Calculated properties

| Formula | Symmetry | System | Method | Remark | Maximum zone-center phonon frequency (no LO-TO splitting) [cm-1] | measured |
|---|---|---|---|---|---|---|
| MoW | No. 123 | with the lattice vectors of WRu | PBE | without LO-TO splitting | 254 | - |
| 2H-MoTe₂ | No. 194 | biaxial ε∥ = +1.5%, (0001) plane | LDA | without LO-TO splitting | 290 | unstrained MoTe2 (P63/mmc): highest zone-centre phonon = 290 cm⁻¹ (micro-Raman) |
| Cu₂O₃Si | No. 36 | - | PBE | without LO-TO splitting | 1007 | - |
| MoSe₄W | - | sheet | PBEsol | without LO-TO splitting | 337 | - |
| GeO₄Si | No. 3 | [001] axis strained uniaxially by -0.5% | PBEsol | without LO-TO splitting | 1088 | - |
| MgO₈W₂Zn | No. 3 | - | PET-OMAD-S+D3(BJ) (machine-learned potential) | without LO-TO splitting | 899 | - |
| Co₂CuFeNi₄ | No. 25 | - | EAM (force field) | without LO-TO splitting | 312 | - |
| hexagonal diamond (C) | - | - | PBE | without LO-TO splitting | 1297 | C (diamond, Fd-3m): highest zone-centre phonon = 1332 cm⁻¹ (single crystal, T2g, Raman) |
| I₂KTl | No. 123 | - | MACE-MPA-0 (machine-learned potential) | without LO-TO splitting | 110 | - |
| Mo₃Te₈W | No. 44 | - | rVV10 | without LO-TO splitting | 272 | - |
| CaPbS₆W₂ | No. 123 | - | SevenNet-l3i5 (machine-learned potential) | without LO-TO splitting | 487 | - |
| Ag₃Br₂I | No. 187 | - | PBEsol | without LO-TO splitting | 141 | - |
| HfPt₃Si₄ | No. 6 | - | PET-OMAD-S (machine-learned potential) | without LO-TO splitting | 386 | - |
| cubic perovskite CsF₃Pb | - | biaxial ε∥ = -1%, (001) plane | WC | without LO-TO splitting | 239 | - |
| Al₂LaO₆Y | No. 121 | - | MACE-MPA-0 (machine-learned potential) | without LO-TO splitting | 738 | - |
| AlAsGaSb | No. 160 | with the lattice vectors of GaAlPSb | PBE | without LO-TO splitting | 339 | - |
| SnSiO4 | C2 | - | MACE-MPA-0 (machine-learned potential) | without LO-TO splitting | 1107 | - |
| KO₂Sc | No. 166 | [11̄00] axis strained uniaxially by +3% | PBEsol | without LO-TO splitting | 511 | - |
| Li₂S₄SnSr | No. 121 | under 2 GPa | r2SCAN | without LO-TO splitting | 387 | - |
| half-Heusler BiLuPt | - | - | PET-OMat-S (machine-learned potential) | without LO-TO splitting | 119 | - |
| In₂Te₃ | - | sheet | PBE+D3(BJ) | without LO-TO splitting | 144 | - |
| FeSe | - | sheet | PBEsol | doubtful; without LO-TO splitting | 348 | - |
| ITl | - | sheet, biaxially strained in plane by +1% | r2SCAN | without LO-TO splitting | 90 | - |
| CuAu-ordered AlGaN₂ | - | biaxial ε∥ = -2%, (001) plane | PET-MAD-S 1.6+D3(BJ) (machine-learned potential) | without LO-TO splitting | 731 | - |